DFT results

With DFT (r2SCAN), we obtain for Hf3C2N [C2/m] (+1.5% biaxial strain in the (010) plane) a lattice parameter a of 14.37 angstrom, a unit-cell parameter b of 3.227 angstrom, a c lattice constant of 6.604 angstrom, a ρ of 12.78 g/cm3, an average nearest-neighbor distance of 2.297 angstrom and a shortest Hf–neighbor distance in the first coordination shell of 2.281 angstrom. Calculations on GeBiGaS4 [No. 119] (at p = 0.5 GPa) with DFT (PBEsol) yield a computed band gap of 0.00 eV. Calculations on Co4N [No. 221] with DFT (PBE) yield a mean atomic volume of 10.3 Å³/atom. With DFT (PBEsol), we obtain for Si7C6Ge [No. 8] (at p = 2 GPa) a mean atomic volume of 11.7 Å³/atom. Calculations on Pd4GeSi [No. 31] (at the lattice parameters of Ni4GeSi) with DFT (PBEsol) yield an average nearest-neighbor distance of 2.309 angstrom and a mean bond length between the Pd site and its 13 nearest neighbours of 2.558 angstrom. Calculations on AgBiO2 [No. 12] with DFT-LDA yield a minimum nearest-neighbour distance for Bi of 2.164 angstrom. Calculations on a sheet of HfNbS4 (uniaxial strain of +2.4% parallel to the shortest primitive vector, no Poisson relaxation) with DFT (PBEsol) yield a vacuum work function of 5.45 eV. Calculations on Si2GeC [No. 186] ((0001) plane strained biaxially by +4.5%) with DFT (PBE) yield a lattice parameter a of 3.634 angstrom, a c lattice constant of 11.75 angstrom, a ρ of 3.481 g/cm3, an average nearest-neighbor distance of 2.089 angstrom, a shortest Ge–neighbor distance in the first coordination shell of 2.328 angstrom and a longest Ge–neighbour distance in the first coordination sphere of 2.401 angstrom. Calculations on ScMoN3 [No. 99] with DFT (PBE) yield a ρ of 4.515 g/cm3, an average nearest-neighbor distance of 1.926 angstrom, a lattice parameter a of 3.752 angstrom, a c lattice constant of 4.778 angstrom and a mean bond length between the Sc site and its 4 nearest neighbours of 2.141 angstrom. Experimentally, CdZn3Se4 (alloy, F-43m) has a band gap of 2.46 eV (film, 15 K, photoluminescence). With HSE06@PBE, we obtain for CdZn3Se4 [Pm] a computed band gap of 2.00 eV. With DFT (PBEsol), we obtain for GeSi2O6 [C222] (+1.6% biaxial strain in the (001) plane, other dimensions held) a strain-induced change in total energy of 5.338 meV per atom and a mean in-plane stress σ_∥ (positive = tensile) of 3.826 GPa. In experiments on ZrSi (Cmcm), a = 3.752, b = 9.9, c = 3.749 Å (powder, Debye-Scherrer X-ray diffraction, on the paper's own axes). In experiments on ZrSi (phase not stated), the density is 5.56 g/cm³ (X-ray). Calculations on ZrSi [No. 63] with DFT (PBEsol) yield a ρ of 4.939 g/cm3, an average nearest-neighbor distance of 2.726 angstrom, a lattice parameter a of 3.698 angstrom, a unit-cell parameter b of 6.382 angstrom, a c lattice constant of 6.799 angstrom and a mean bond length between the Zr site and its 10 nearest neighbours of 3.053 angstrom.